DFT results

r²SCAN+D3(BJ) gives 3R-TaSe2 (+1.5% shear strain between [1-100] and [11-20]) (remark: without LO-TO splitting) a highest optical phonon frequency at Γ of 255 cm⁻¹.

r2SCAN gives InAl3P2SbAs (space group Amm2) (at 3 GPa) (remark: without LO-TO splitting) a highest optical phonon frequency at Γ of 412 cm⁻¹.

PET-OMAD-S (machine-learned potential) gives ordered Li3As0.5Sb0.5 (space group P-6m2) (remark: without LO-TO splitting) a highest optical phonon frequency at Γ of 458 cm⁻¹.

PBEsol predicts that Ca2ZnO2ClBr (space group I4mm) (remark: without LO-TO splitting) has a highest optical phonon frequency at Γ of 591 cm⁻¹.

PBEsol predicts that post-perovskite MgGeO3 (space group Cmcm) (-1% biaxial strain in the (010) plane) (remark: without LO-TO splitting) has a highest optical phonon frequency at Γ of 746 cm⁻¹. Experimentally, unstrained MgGeO3 (R-3) has a highest zone-centre phonon of 719 cm⁻¹ (powder, 293 K, Raman spectroscopy).

PET-OMAD-S (machine-learned potential) gives Sn4PbSe5 (space group I4/m) (remark: without LO-TO splitting) a highest optical phonon frequency at Γ of 129 cm⁻¹.

r²SCAN+D3(BJ) predicts that HP1-SiS2 (space group P21/c) (at 4 GPa) (remark: without LO-TO splitting) has a highest optical phonon frequency at Γ of 617 cm⁻¹. In experiments on SiS2 (bulk chain structure of edge-sharing tetrahedra, Ibam) at ambient pressure, the highest zone-centre phonon is 630 cm⁻¹ (Raman).

r2SCAN gives CdY2Ag (space group P4/mmm) (on the lattice of MgY2Ag) (remark: without LO-TO splitting) a highest optical phonon frequency at Γ of 142 cm⁻¹.